First-principles data

[B3PW91] ScB3N4 (Amm2), Ima2 order (remark: doubtful: a label or description may not fit the structure that was computed): imaginary refractive index (193 nm) = 1.050
[rVV10] C6H14N2Te10 (P-1, triclinic), under uniaxial strain of -1.6% in the [100] direction: average electron effective mass = 0.49 m₀
[HSEsol] W (Im-3m, cubic): theoretical Eg = 0.00 eV; vs experimental value: band gap 0 eV (a metal, no gap)
[r²SCAN] HgIn2S4 (I-4, tetragonal): enthalpy of formation = -0.60 eV atom⁻¹
[r2SCAN+rVV10] CrScW4 (Cm, monoclinic), P = 6 GPa: theoretical Eg = 0.00 eV
[rVV10] C8H6I4 (P-1), at 3 GPa: lowest ω_opt(Γ) (< 0 if imaginary) = 34.23 cm⁻¹
[r2SCAN+D4] BaH4O4P2 (Ccce, orthorhombic), under uniaxial strain of +1% in the [001] direction: mh* (harmonic average over directions) = 1.511 m₀
[r²SCAN] Sn4Ti6Zr (R-3m, rhombohedral), (0001)-plane biaxial strain: -2%: average DOS within approximately ±0.4 eV of the Fermi level = 0.949 states/eV per atom, strain-induced change in total energy = 13.10 meV atom⁻¹, average of the two in-plane principal stresses (tension taken as positive) = -5.502 GPa